Calculated properties

Calculations on Cs2O (Fm-3m) with r2SCAN+rVV10 yield a density of 5.20 g/cc and a cohesive energy of 2.60 eV/atom. When Cs2O (R-3m) is measured, the density is 4.65 g/cm³. When Cs2O (hexagonal, R-3m) is measured, the cohesive energy is 2.4995 eV per atom (0 K).
Calculations on rhombohedral CoAlCr2O6 (R3) with r2SCAN+U yield a theoretical E_gap of 2.17 eV.
With HSE06, we obtain for rhombohedral RbOsO3F3 (R3) a theoretical E_gap of 4.22 eV.
Calculations on L12 MnPd3 (Pm-3m) with r2SCAN yield a V/N of 14.8 Å3/atom. Experiment gives MnPd3 (I4/mmm) a volume of 14.83 Å³/atom (diffraction).
Calculations on P2TeO7 (P21) with HSE06 yield a theoretical minimum direct band gap of 5.79 eV.
Calculations on LiTiP2Se6 (R3) with r2SCAN+rVV10 (remark: the magnetic order is undecided) yield a magnetic moment per atom of 0.10 μB per atom.
Calculations on monoclinic VO(PO4) (C2) with G0W0@r2SCAN, before the exciton yield a theoretical G₀W₀ quasiparticle gap (excitonic effects neglected) of 3.61 eV.
With r2SCAN, we obtain for CaYO(BO3) (Pnma) a ΔHf of -3.38 eV/atom.
Calculations on tetragonal Cs2MgMnF6 (P4/mmm) with HSE06 yield a maximum on-site magnetic moment of 4.31 μB, a μ_0M_s of 0.00 T and an energy change from FM to the most stable non-FM ordering of -8 meV per magnetic atom.
With r2SCAN, we obtain for orthorhombic KMnO4 (Pnma) a ΔHf of -1.56 eV/atom. In the lab, it shows a formation enthalpy of -813.4 kJ/mol, or -1.405 eV/atom (298 K).
With r2SCAN+rVV10, we obtain for 3R-Ta2CS2 a V/N of 15.8 Å3/atom.
Calculations on orthorhombic LiCuMnO4 (Imma) with r2SCAN+U yield a ΔHf of -1.61 eV/atom.